Calculated properties

Formula & Symmetry & System & Functional & Remark & Result & measured \\
\hline
Sn2HfS2Se4 & Cm & - & HSE06+D3 & - & volume 26 Å³/atom & - \\
Ag3Al & Pm-3m & - & PBEsol & - & density of states within about 0.2 eV of the Fermi level 0.290 states/eV per atom; mean Fermi velocity 12.06 10⁵ m/s; shear modulus (Hill average) 33.52 GPa; Young's modulus (Hill average) 91.94 GPa; elastic constant C11 138.3 GPa; elastic constant C12 109.6 GPa & - \\
Cu3W & Fm-3m & biaxial ε∥ = -3.6%, (001) plane & r2SCAN & doubtful: the average over energy may be far from the value at the Fermi level itself, and can even change the other way & density of states within about 0.2 eV of the Fermi level 0.549 states/eV per atom & - \\
ordered Si0.5Sn0.5 & I-4 & biaxial ε∥ = +0.8%, (001) plane & HSE06 & - & volume 27 Å³/atom & - \\
AlHg2NaS4 & I-42m & - & M06-SX & - & theoretical smallest direct gap 2.299 eV & - \\
rock-salt RbF & Fm-3m & ε_[001] = +1%, uniaxial & PBEsol & - & electron effective mass 0.47 m_e & - \\
YSeF & C2/m & - & rev-vdW-DF2 & - & bulk modulus 64 GPa & - \\
Zn3Au5 & P4/mmm & 20 GPa & PET-OMat-S (machine-learned potential) & - & volume 15 Å³/atom & - \\
Cd2Pb3S3Se2 & Imm2 & on the lattice of Mg2Pb3S3Se2 & HSE06 & - & theoretical smallest direct gap 1.279 eV & - \\
Al4Nb2Lu & I4/mmm & biaxial ε∥ = +3%, (001) plane & HSE06 & - & theoretical band gap 0.0 eV & - \\
BeRbP & P6_3/mmc & - & r2SCAN+D4 & - & theoretical smallest direct gap 1.315 eV & - \\
TiHf2S6 & R-3 & 2 GPa & r2SCAN+D3(BJ) & - & theoretical smallest direct gap 1.142 eV & - \\
La4GeAsSe2 & P2/m & - & PET-OMat-S (machine-learned potential) & without LO-TO splitting & highest zone-center phonon 169 cm-1 & - \\
Zr2S3Se & C2/m & - & GFN1-xTB (tight binding) & - & theoretical band gap 0.6 eV & - \\
HgPb2Te3 & Immm & - & MACE-MPA-0 (machine-learned potential) & - & lowest optical phonon at the zone centre (negative if imaginary) -30.24 cm⁻¹ & - \\
C4H5NO4Se & P-1 & - & r2SCAN+D3(BJ) & - & theoretical smallest direct gap 2.996 eV & - \\
TiCu2S2Te & Imm2 & - & MACE-MPA-0 (machine-learned potential) & - & shear modulus (Hill average) 14.85 GPa; Young's modulus (Hill average) 40.82 GPa; Poisson's ratio (Hill average) 0.374; longitudinal speed of sound in a polycrystal 3.978 km/s; transverse speed of sound in a polycrystal 1.782 km/s; elastic Debye temperature 214.6 K & - \\
OsIn2 & Fddd & - & r2SCAN & - & formation energy 0.3 eV/atom & - \\
rock-salt CrC & - & - & LDA & - & density of states within about 0.2 eV of the Fermi level 1.067 states/eV per atom; mean Fermi velocity 3.127 10⁵ m/s; largest spin moment on one atom 0.088 μB & - \\
Sn3Bi2Sb6 & R3m & - & r2SCAN & - & volume 31 Å³/atom & - \\
Si5Ge6C & P3m1 & +1.5% uniaxial strain along [0001] & PBEsol & - & energy relative to the unstrained cell 2.319 meV/atom; uniaxial stress, positive in tension 2.552 GPa & - \\
ZrNi2Cd5 & I4/mmm & on the lattice of ZrNi2Al5 & PBEsol & - & density of states within about 0.2 eV of the Fermi level 0.622 states/eV per atom & - \\
GaIrTiCa & F-43m & - & PET-OMAD-S (machine-learned potential) & - & shear modulus (Hill average) 33.68 GPa; Young's modulus (Hill average) 92.49 GPa; elastic constant C11 151.8 GPa; elastic constant C12 106.2 GPa; elastic constant C44 43.80 GPa; Poisson's ratio (Hill average) 0.373 & - \\
Ag2LiPt9 & P-3m1 & biaxial ε∥ = -0.8%, (0001) plane & r2SCAN & - & strain normal to the (0001) plane 0.760 % & - \\
γ-TiCu & P4/nmm & +0.75% shear strain between [001] and [100] & LDA & - & density of states within about 0.2 eV of the Fermi level 0.583 states/eV per atom; mean Fermi velocity 4.045 10⁵ m/s; energy relative to the unstrained cell 0.240 meV/atom; shear stress 0.754 GPa & - \\
AlNi4La2Si3 & P-4m2 & - & BEEF-vdW & - & formation energy -0.7 eV/atom & - \\
MgFeMnV & P4/nmm & - & r2SCAN+rVV10 & doubtful & magnetic moment 1.1 μB/atom & - \\
Mn5Ge & R32 & - & PBEsol & not the ground state & transverse speed of sound in a polycrystal 2.386 km/s; elastic Debye temperature 363.1 K & - \\
ZnGaInO4 & R3m & under +4.5% shear between [11-20] and [1-100] & mBJ & - & electron effective mass 0.33 m_e & unstrained ZnGaInO4 (amorphous): electron mass 0.34 m_e \\
FeAl & Pm-3m & - & LDA & - & volume 11 Å³/atom & volume 12.32 Å³/atom (diffraction) \\
ordered Cu2Cd0.5Hg0.5Cl4 & Amm2 & - & SCAN+rVV10 & doubtful: it includes the strain energy of another functional's geometry & formation energy -0.7 eV/atom & - \\
Ir3Co & Pm-3m & biaxial ε∥ = +2.4%, (001) plane & WC & - & density of states within about 0.2 eV of the Fermi level 1.515 states/eV per atom; mean Fermi velocity 3.810 10⁵ m/s & - \\